{"formula": "PdNi2Ge4", "sg": "R-3m", "case": "(0001) biaxial strain, ε = +4.5%", "xc": "PET-OMat-S (machine-learned potential)", "remark": "without LO-TO splitting", "highest phonon wavenumber at q = 0 (without LO–TO splitting) [cm⁻¹]": 247}
{"formula": "TlNbOBr4", "sg": "C2", "xc": "rVV10", "V/N [Å^3/atom]": 27.5}
{"formula": "Sc2B3C", "sg": "Imm2", "xc": "r²SCAN", "remark": "without LO-TO splitting", "highest phonon wavenumber at q = 0 (without LO–TO splitting) [cm⁻¹]": 911}
{"formula": "Mg5SSeTe3", "sg": "R3m", "xc": "rev-vdW-DF2", "remark": "doubtful: it includes the strain energy of another functional's geometry", "E_f [eV atom⁻¹]": -1.06}
{"formula": "RbCu3S2", "sg": "C2/m", "xc": "r²SCAN", "E_f [eV atom⁻¹]": -0.58}
{"formula": "L10 iron platinum", "xc": "r2SCAN+rVV10", "magnetic moment [μB/atom]": 1.78, "experimental value": "net moment 1.7 μB/atom"}
{"formula": "VSe2", "sg": "P63/mmc", "case": "on the lattice of VS2", "xc": "r2SCAN+D3(BJ)+SOC", "density of states N(E) averaged over approximately E_F ± 0.2 eV [states/eV per atom]": 0.188, "largest local magnetic moment (spin contribution) [Bohr magnetons]": 0.958, "largest orbital moment magnitude on any atom [Bohr magnetons]": 0.004}
{"formula": "ordered Si0.5Ge0.5", "sg": "I2_12_12_1", "xc": "r²SCAN", "wavenumber of the lowest-lying optical phonon at the Brillouin zone centre (negative if imaginary) [cm⁻¹]": 107.6, "isotropic average of the lattice thermal conductivity tensor at 300 K [W/(m K)]": 39.62, "isotopically pure lattice thermal conductivity κ_pure at 300 K, averaged over x, y and z [W/(m K)]": 44.83}
{"formula": "MgTiIrZn", "sg": "F-43m", "xc": "PBEsol", "θ_D from elastic constants [K]": 319.2}
{"formula": "Cd2HgSe3", "sg": "Cc", "case": "biaxially strained by +1.5% in the (001) plane, cell otherwise fixed", "xc": "Stillinger-Weber (force field)", "remark": "without LO-TO splitting", "highest phonon wavenumber at q = 0 (without LO–TO splitting) [cm⁻¹]": 244}
{"formula": "BaTiP2O8", "sg": "P-3m1", "xc": "MACE-MPA-0 (machine-learned potential)", "V/N [Å^3/atom]": 14.7}
{"formula": "Sr2RuCdO6", "sg": "C2/m", "xc": "r²SCAN", "V/N [Å^3/atom]": 13.4}
{"formula": "LaZnAl2Si", "sg": "I4mm", "xc": "PBEsol", "bulk modulus B [GPa]": 87}
{"formula": "InSbSe3", "sg": "Cmc2_1", "case": "+3% strain along the [100] axis, no transverse cell relaxation", "xc": "LDA", "strain energy [meV atom⁻¹]": 6.546, "tension-positive uniaxial stress [GPa]": 2.639}
{"formula": "Ra2LuBiO6", "sg": "C2/m", "case": "keeping the Ra2LaBiO6 lattice", "xc": "PBEsol", "remark": "doubtful", "average ε_∞": 5.727, "n_∞ (orientational average)": 2.393}
{"formula": "AgNCO", "sg": "P21/m", "xc": "HSE06+D3", "calculated bandgap [eV]": 4.48}
{"formula": "SrCa2In2As4", "sg": "C2/m", "xc": "r2SCAN+D3(BJ)", "hole eff. mass (directional harmonic avg.) [m_e]": 0.402, "enthalpy of mixing ΔH_mix from the C2/m end members Sr3In2As4 and Ca3In2As4 [meV atom⁻¹]": 7.839}
{"formula": "Mg4PtAu3Sb4", "sg": "P-43m", "xc": "PET-OMAD-S (machine-learned potential)", "polycrystalline transverse sound velocity [km s⁻¹]": 1.897, "θ_D from elastic constants [K]": 226.4}
{"formula": "NaPt2Se3", "sg": "R-3m", "xc": "r²SCAN", "V/N [Å^3/atom]": 23.1}
{"formula": "Ti2VAg", "sg": "P42/mmc", "xc": "HISS", "calculated bandgap [eV]": 0.00}
{"formula": "Ir4Ni", "sg": "R-3m", "case": "(0001) biaxial strain, ε = -2%", "xc": "HSE06", "V/N [Å^3/atom]": 13.0}
{"formula": "weberite-type La3TaO7", "sg": "Cmcm", "case": "-1% uniaxial strain along [010]", "xc": "HSE06", "calculated bandgap [eV]": 4.98, "experimental value": "unstrained La3TaO7 (orthorhombic weberite, Cmcm): band gap 4.6 eV"}
{"formula": "ordered Cd0.25Zn0.75S", "sg": "R3m", "xc": "RS-DDH", "calculated minimum vertical band gap [eV]": 2.898, "experimental value": "Cd0.25Zn0.75S (alloy, P63mc): band gap 3.2 eV (film, optical absorption)"}
{"formula": "BiAlPAs", "sg": "Cc", "xc": "HSE06", "bulk modulus B [GPa]": 50}
{"formula": "TaNbWSi6", "sg": "P2", "xc": "AM05", "V/N [Å^3/atom]": 13.9}
{"formula": "BaLaRh2Ge2", "sg": "P4mm", "xc": "HSE12s", "remark": "doubtful: it relaxed to a cell whose proportions differ from the given one's by over 8%", "calculated bandgap [eV]": 0.00}
{"formula": "NbCoNiAl", "sg": "F-43m", "case": "under 1.5 GPa pressure", "xc": "HSE06", "remark": "doubtful", "V/N [Å^3/atom]": 13.3}
{"formula": "InGaSTe", "sg": "P-3m1", "xc": "PET-MAD-S 1.6+D3(BJ) (machine-learned potential)", "remark": "without LO-TO splitting", "highest phonon wavenumber at q = 0 (without LO–TO splitting) [cm⁻¹]": 290}
{"formula": "Ta2Ru2NiCo3", "sg": "C2/m", "xc": "PBEsol", "θ_D from elastic constants [K]": 460.8}
{"formula": "CuNO3 (copper(I) nitrate)", "sg": "R-3c", "xc": "PBEsol", "bulk modulus B [GPa]": 80}
{"formula": "Hf2VS3Se3", "sg": "R3", "xc": "rVV10", "remark": "without LO-TO splitting", "highest phonon wavenumber at q = 0 (without LO–TO splitting) [cm⁻¹]": 306}
{"formula": "NiBiSe", "sg": "Pmn2_1", "xc": "HSE06", "bulk modulus B [GPa]": 91}